formula, symmetry, system, experiment, functional, remark, result
GaAlAs2, P3m1, -, -, HSE, -, theoretical band gap 1.42 eV
HfTiN, Pmn2_1, -, -, GGA-PBEsol, "doubtful: the average over energy may be far from the value at the Fermi level itself, and can even change the other way", density of states within about 0.2 eV of the Fermi level 0.466 states/eV per atom
Hf4ZrSe10, P-3m1, (0001)-plane biaxial strain: -0.8%, -, SevenNet-l3i5+D3(BJ) (machine-learned potential), -, volume 24.3 Å³/atom
Hg5STe4, R3m, -, -, GGA-PBEsol, -, volume 32.7 Å³/atom
Pt3Ni2Ge2Si3, Cmmm, under 16 GPa, -, LDA, -, density of states within about 0.2 eV of the Fermi level 0.426 states/eV per atom
Mg2SeS, P6_3mc, -, -, SevenNet-0 (machine-learned potential), -, formation energy -1.32 eV/atom
SnGeSe2, Pmc2_1, under uniaxial strain of +1% in the [100] direction, -, rev-vdW-DF2, -, longest distance from Sn to its first shell of neighbours 2.835 Å; mean transverse strain -0.390 %
AgBaBi, P-6m2, -, "AgBaBi (P63/mmc): volume 32.17 Å³/atom (293 K, diffraction)", PET-MAD-S 1.6 (machine-learned potential), -, volume 33.7 Å³/atom
Rb2LiMoF6, Fm-3m, -, -, GGA-PBE, -, net magnetic moment 0.30 μB/atom
Hf4ZrW3C8, Cm, -, -, GGA-PBEsol, -, shortest distance from W to its first shell of neighbours 2.132 Å; longest distance from W to its first shell of neighbours 2.364 Å
Hf2CSi, R-3m, under 4 GPa, -, GGA-PBE, -, density of states within about 0.2 eV of the Fermi level 0.339 states/eV per atom
ScGaAl2O6, R3, "+1.5% [0001] uniaxial strain, lateral dimensions fixed", -, GGA-PBEsol, doubtful, hole mass (harmonic mean over directions) 3.876 m_e
Ba4Sc2Fe2O9, Fmmm, -, -, PBE+U, -, formation energy -2.96 eV/atom
ZrSe2 (zirconium diselenide), -, 2D sheet, -, MACE-MPA-0 (machine-learned potential), -, mean in-plane Young's modulus of the sheet 60.15 N/m
Cd3BeS3Se, R3m, -, -, GGA-PBEsol, -, bulk modulus 66 GPa
HfZrO4 (HZO), P2_1/c, under +2.25% shear between [001] and [010], -, HSE06@PBE, -, theoretical smallest direct gap 5.739 eV